[GGA-PBEsol] B4 ZnO, under biaxial strain of +0.8% in the (0001) plane (remark: without LO-TO splitting): highest-frequency Γ mode without LO–TO splitting = 525 1/cm [experiment: ZnO (P63mc): highest zone-centre phonon 552 cm⁻¹ (the silent B1 mode, at 10 K, by inelastic neutron scattering, on a single crystal)]
[GGA-PBEsol] NaIn (space group Fd-3m), +2.4% equibiaxial strain in (001), other strain components zero (remark: without LO-TO splitting): highest-frequency Γ mode without LO–TO splitting = 164 1/cm
[GGA-PBEsol] zinc-blende ZnSe (space group F-43m), at 1 GPa (remark: without LO-TO splitting): highest-frequency Γ mode without LO–TO splitting = 215 1/cm [experiment: ZnSe (zinc blende, F-43m) at ambient pressure: highest zone-centre phonon 205 cm⁻¹ (powder, 300 K, Raman scattering)]
[GGA-PBEsol] ZrSnS₄ (space group I-4) (remark: without LO-TO splitting): highest-frequency Γ mode without LO–TO splitting = 368 1/cm
[GGA-PBEsol] rock-salt LaAs (space group Fm-3m) (remark: without LO-TO splitting): highest-frequency Γ mode without LO–TO splitting = 128 1/cm
[GGA-PBEsol] rutile ZnF2 (space group P42/mnm), +1% biaxial strain in the (001) plane (remark: without LO-TO splitting): highest-frequency Γ mode without LO–TO splitting = 496 1/cm [experiment: unstrained ZnF2 (rutile, P42/mnm): highest zone-centre phonon 522 cm⁻¹ (single crystal, B2g mode)]
[GGA-PBEsol] LuNbO₄ (space group I4₁/amd) (remark: without LO-TO splitting): highest-frequency Γ mode without LO–TO splitting = 907 1/cm
[PET-OMAD-S (machine-learned potential)] C54 TiSi₂, at 12 GPa (remark: without LO-TO splitting): highest-frequency Γ mode without LO–TO splitting = 480 1/cm
[PET-OMAD-S (machine-learned potential)] SnN₃ (space group R-3m) (remark: without LO-TO splitting): highest-frequency Γ mode without LO–TO splitting = 979 1/cm
[r²SCAN] alpha-Ti (space group P6₃/mmc), under biaxial strain of -3.6% in the (0001) plane (remark: without LO-TO splitting): highest-frequency Γ mode without LO–TO splitting = 200 1/cm
[GGA-PBE] MgCdSe2 (space group R3m), on the lattice of MgZnSe2 (remark: without LO-TO splitting): highest-frequency Γ mode without LO–TO splitting = 317 1/cm
[GGA-PBEsol] MoB (space group I4₁/amd) (remark: without LO-TO splitting): highest-frequency Γ mode without LO–TO splitting = 672 1/cm